According to r2SCAN, CdIn2SnO6 in R3 has a cell parameter a of 5.515 Å and a lattice constant c of 14.62 Å.

According to MACE-MPA-0 (machine-learned potential), a W substitutional on Nb (WNb) in NbTa4Ti3C4 in P3m1 (1 in 4) has a ΔE_sub of 0.77 eV.

At the AM05 level, a neutral Y interstitial (Y_i) in YLa6S8 in I4/mmm (30-atom cell) shows a density of states within about 0.4 eV of the Fermi energy of 0.499 states/eV per atom.

At the r²SCAN+rVV10 level, NiMnS4 in Imma (remark: not the ground state) shows a ΔHf of -0.63 eV/atom.

According to SevenNet-l3i5 (machine-learned potential), Ag2CaSrO4 in P-1 has a G_Hill of 34.70 GPa, a Hill Young's modulus EH of 90.74 GPa, a Γ-point frequency of the computational cell's topmost phonon branch of 484.2 cm^-1, a mixing energy relative to SrAgO2 and CaAgO2 in the C2/m structure of 3.728 meV/atom, a νH of 0.307 and a longitudinal wave velocity of the polycrystalline aggregate of 4.699 km s⁻¹.

According to optPBE-vdW, a S substitutional on Se (SSe) (next to 1 Mo and 2 Ti) in a sheet of MoZrTi2Se8 (1 in 16) has a workfunction of 5.50 eV.

According to HSE06+D3(BJ), a neutral Al interstitial in Al2Se3 in P3m1 (45-atom cell, Se-rich) (remark: doubtful: it includes the strain energy of another functional's geometry) has an energy of formation of 4.33 eV.

At the HISS level, the (10-10) surface plane of hexagonal Laves phase ReBe2 (3.8 Å film) (remark: doubtful: it includes the strain energy of another functional's geometry) shows a surface formation energy of 4.15 J/m2.

At the HSE06 level, SnAuAg7 in Imm2 shows a density of states within about 0.4 eV of the Fermi energy of 0.228 states/eV per atom and a mixing energy relative to Au8Sn and Ag8Sn in the I4/mmm structure of -18.65 meV/atom.

According to PBEsol+D3(BJ), a neutral Rb-site vacancy (VRb) in NaRbO in P4/nmm (24-atom cell, from the pure elements) (remark: doubtful: it includes the strain energy of another functional's geometry) has an energy of formation of 2.54 eV.

At the SevenNet-0 (machine-learned potential) level, BiHgZn2I3 in Pm shows a ΔHf of -0.41 eV/atom.

At the PBEsol level, a neutral Na-site vacancy (VNa) (14-fold site) in CuNa5O2Te in P4/mmm (36-atom cell, from the pure elements) shows an energy of formation of 2.30 eV.

At the HSE06 level, the (001) surface plane of IrBaP in Cmce (11.5 Å film) (remark: doubtful: it includes the strain energy of another functional's geometry) shows a surface formation energy of 1.45 J/m2.

At the optPBE-vdW level, the (11-20) surface plane of AuSrAs in P-6m2 (8.9 Å film) shows a CBM depth below vacuum of 3.70 eV.

According to r2SCAN, Al2Rh2Si in P-3m1 has a cell volume per atom of 14.8 Å3/atom.

According to HSE06, Y21Se12Cl2 in P-1 (middle pair) has a density of states within about 0.4 eV of the Fermi energy of 0.570 states/eV per atom.

At the r2SCAN level, In4NbHf7 in Cm shows a density of states within about 0.4 eV of the Fermi energy of 0.706 states/eV per atom, a G_Hill of 51.11 GPa, a Hill Young's modulus EH of 133.5 GPa, a νH of 0.306, a longitudinal wave velocity of the polycrystalline aggregate of 3.957 km s⁻¹ and a transverse elastic wave velocity in the polycrystal of 2.092 km s⁻¹.

At the r2SCAN level, a Hg substitutional on Ga (HgGa) (site 4 of 5) in Ga5InAs3Sb3 in Cm (20% Hg) shows a calculated occupied-unoccupied gap of 0.000 eV.

According to PBEsol, the (11-20) surface plane of YCaTeSe in R3m (6.3 Å film) has a density of states within about 0.2 eV of the Fermi energy of 0.535 states/eV per atom.

According to PBEsol, the (100) surface of NaLiZnO2 in C2/m (10.5 Å film) has an E_vac − E_VBM of 4.08 eV.

According to PET-OMat-S (machine-learned potential), a neutral Zr-site vacancy (VZr) (next to 12 Co and 4 Zr) in NiCo8Zr3 in Cm (36-atom cell, from the pure elements) has an energy of formation of 2.61 eV.

According to PBEsol, In2PSb in Amm2 has a cell parameter a of 17.41 Å, a lattice parameter b of 5.761 Å, a lattice constant c of 5.853 Å, a calculated density of 6.491 g cm⁻³, a mean nearest-neighbour (NN) spacing of 2.721 Å and a min. internuclear distance of 2.568 Å.

Experiment gives Pd (Fm-3m) a volume of 14.71 Å³/atom (diffraction). According to PET-OMat-S (machine-learned potential), Pd in R-3m has a cell volume per atom of 15.4 Å3/atom.

According to OFR2, rhombohedral perovskite AlBiO3 has a calculated largest energy gap near the Fermi level of 2.947 eV and a calculated occupied-unoccupied gap of 2.947 eV.